{"compound": "Ca3In2O6", "space_group": "I4/mmm", "method": "r2SCAN+D3(BJ)", "remark": "without LO-TO splitting", "highest phonon wavenumber at q = 0 (without LO–TO splitting) [cm-1]": 698}
{"compound": "B20 CoSi", "space_group": "P2₁3", "system": "-2.4% uniaxial strain along [110]", "measured": "unstrained CoSi (P213): highest zone-centre phonon 420 cm⁻¹ (single crystal, infrared reflectivity)", "method": "GFN1-xTB (tight binding)", "remark": "without LO-TO splitting", "highest phonon wavenumber at q = 0 (without LO–TO splitting) [cm-1]": 429}
{"compound": "tetragonal F4 Ge1 In2", "space_group": "I4/mmm", "method": "DFT-LDA", "remark": "without LO-TO splitting", "highest phonon wavenumber at q = 0 (without LO–TO splitting) [cm-1]": 365}
{"compound": "cubic Ca1 Cu4 Pd1", "space_group": "F4̄3m", "method": "GGA-PBEsol", "remark": "without LO-TO splitting", "highest phonon wavenumber at q = 0 (without LO–TO splitting) [cm-1]": 300}
{"compound": "tetragonal Co1 Nb2 Ru1", "space_group": "P4/mmm", "method": "r²SCAN", "remark": "without LO-TO splitting", "highest phonon wavenumber at q = 0 (without LO–TO splitting) [cm-1]": 252}
{"compound": "In4SbBi3", "space_group": "P-43m", "method": "AM05", "remark": "without LO-TO splitting", "highest phonon wavenumber at q = 0 (without LO–TO splitting) [cm-1]": 159}
{"compound": "orthorhombic Hf1 O6 Pb2 Ti1", "space_group": "Imm2", "method": "r²SCAN", "remark": "without LO-TO splitting", "highest phonon wavenumber at q = 0 (without LO–TO splitting) [cm-1]": 797}
{"compound": "Ga2SbP", "space_group": "I-42d", "method": "SevenNet-l3i5 (machine-learned potential)", "remark": "without LO-TO splitting", "highest phonon wavenumber at q = 0 (without LO–TO splitting) [cm-1]": 308}
{"compound": "tetragonal P2 Sc1 Ti2 Zr1", "space_group": "I4mm", "method": "PET-OMat-S (machine-learned potential)", "remark": "without LO-TO splitting", "highest phonon wavenumber at q = 0 (without LO–TO splitting) [cm-1]": 351}
{"compound": "trigonal Ba1 Pb2 S3", "space_group": "P3̄m1", "method": "PET-OMat-S (machine-learned potential)", "remark": "without LO-TO splitting", "highest phonon wavenumber at q = 0 (without LO–TO splitting) [cm-1]": 230}
{"compound": "In2O3", "space_group": "P63/mmc", "system": "at 6 GPa", "measured": "In2O3 (cubic bixbyite, Ia-3) at ambient pressure: highest zone-centre phonon 636.2 cm⁻¹ (single crystal, 10 K, Raman spectroscopy)", "method": "SevenNet-l3i5 (machine-learned potential)", "remark": "without LO-TO splitting", "highest phonon wavenumber at q = 0 (without LO–TO splitting) [cm-1]": 601}
{"compound": "orthorhombic Ge3 Hf1 O8", "space_group": "Cmmm", "method": "r²SCAN", "remark": "without LO-TO splitting", "highest phonon wavenumber at q = 0 (without LO–TO splitting) [cm-1]": 852}
{"compound": "triclinic Ga1 Sc1 Se3 Te1 Zn1", "space_group": "P1", "system": "on the lattice of ZnAlGaSe3Te", "method": "r²SCAN", "remark": "without LO-TO splitting", "highest phonon wavenumber at q = 0 (without LO–TO splitting) [cm-1]": 305}
{"compound": "MoPtAl2", "space_group": "P4/mmm", "system": "-3% biaxial strain in the (001) plane", "method": "HSE", "remark": "without LO-TO splitting", "highest phonon wavenumber at q = 0 (without LO–TO splitting) [cm-1]": 369}
{"compound": "h-BN", "space_group": "P63/mmc", "system": "+1% uniaxial strain along [11-20], other dimensions held", "measured": "unstrained BN (hexagonal, AA' stacking, P63/mmc): highest zone-centre phonon 1366 cm⁻¹ (Raman spectroscopy)", "method": "rev-vdW-DF2", "remark": "without LO-TO splitting", "highest phonon wavenumber at q = 0 (without LO–TO splitting) [cm-1]": 1319}
{"compound": "hexagonal C1 Ga1 Hf1 Nb1", "space_group": "P6₃mc", "method": "GGA-PBEsol", "remark": "without LO-TO splitting", "highest phonon wavenumber at q = 0 (without LO–TO splitting) [cm-1]": 635}
{"compound": "tetragonal As2 O2 Se1", "space_group": "I4/mmm", "method": "GGA-PBEsol", "remark": "without LO-TO splitting", "highest phonon wavenumber at q = 0 (without LO–TO splitting) [cm-1]": 454}
{"compound": "AlGaSe5", "space_group": "I-4", "method": "vdW-DF-C09", "remark": "without LO-TO splitting", "highest phonon wavenumber at q = 0 (without LO–TO splitting) [cm-1]": 368}
{"compound": "rhombohedral Hf1 Mo3 Nb1", "space_group": "R3m", "method": "MACE-MPA-0 (machine-learned potential)", "remark": "without LO-TO splitting", "highest phonon wavenumber at q = 0 (without LO–TO splitting) [cm-1]": 225}
{"compound": "VCu2", "space_group": "Cmcm", "method": "GGA-PBEsol", "remark": "without LO-TO splitting", "highest phonon wavenumber at q = 0 (without LO–TO splitting) [cm-1]": 276}
{"compound": "rhombohedral Mo2 V3", "space_group": "R3̄m", "method": "r²SCAN", "remark": "without LO-TO splitting", "highest phonon wavenumber at q = 0 (without LO–TO splitting) [cm-1]": 278}
{"compound": "rhombohedral Co3 Ga1 Sc2", "space_group": "R3̄m", "system": "at 5 GPa", "method": "CHGNet 0.3.0 (machine-learned potential)", "remark": "without LO-TO splitting", "highest phonon wavenumber at q = 0 (without LO–TO splitting) [cm-1]": 283}
{"compound": "trigonal Cu2 In1 Pd3", "space_group": "P3̄m1", "method": "GGA-PBEsol", "remark": "without LO-TO splitting", "highest phonon wavenumber at q = 0 (without LO–TO splitting) [cm-1]": 247}
{"compound": "orthorhombic Nb1 O6 Rb2 Ta1", "space_group": "Imm2", "system": "on the lattice of K2TaNbO6", "method": "r²SCAN", "remark": "without LO-TO splitting", "highest phonon wavenumber at q = 0 (without LO–TO splitting) [cm-1]": 910}
{"compound": "bismuthinite (Bi2S3)", "space_group": "Pnma", "system": "-2.4% uniaxial strain along [001]", "method": "r2SCAN+D3(BJ)", "remark": "without LO-TO splitting", "highest phonon wavenumber at q = 0 (without LO–TO splitting) [cm-1]": 306}
{"compound": "BeZnB", "space_group": "F-43m", "method": "vdW-DF2", "remark": "without LO-TO splitting", "highest phonon wavenumber at q = 0 (without LO–TO splitting) [cm-1]": 414}
{"compound": "InAl4P3As2", "space_group": "R3m", "system": "at 3 GPa", "method": "r²SCAN", "remark": "without LO-TO splitting", "highest phonon wavenumber at q = 0 (without LO–TO splitting) [cm-1]": 482}
{"compound": "CdZnGeSe4", "space_group": "I-4", "system": "-1.2% uniaxial strain along [100]", "method": "r²SCAN", "remark": "without LO-TO splitting", "highest phonon wavenumber at q = 0 (without LO–TO splitting) [cm-1]": 281}
{"compound": "monoclinic Au3 Bi1 Sb2 Sn6", "space_group": "C2/m", "system": "-1.5% uniaxial strain along [001]", "method": "PET-OMat-S (machine-learned potential)", "remark": "without LO-TO splitting", "highest phonon wavenumber at q = 0 (without LO–TO splitting) [cm-1]": 119}
{"compound": "CdZn2WAs4", "space_group": "I-42m", "method": "MACE-MPA-0 (machine-learned potential)", "remark": "without LO-TO splitting", "highest phonon wavenumber at q = 0 (without LO–TO splitting) [cm-1]": 243}
{"compound": "trigonal Bi1 F1 Te1", "space_group": "P3m1", "method": "rVV10", "remark": "without LO-TO splitting", "highest phonon wavenumber at q = 0 (without LO–TO splitting) [cm-1]": 165}
{"compound": "cubic Cd3 Mg1 O4", "space_group": "P4̄3m", "system": "+1.5% uniaxial strain along [110]", "method": "DFT-LDA", "remark": "without LO-TO splitting", "highest phonon wavenumber at q = 0 (without LO–TO splitting) [cm-1]": 515}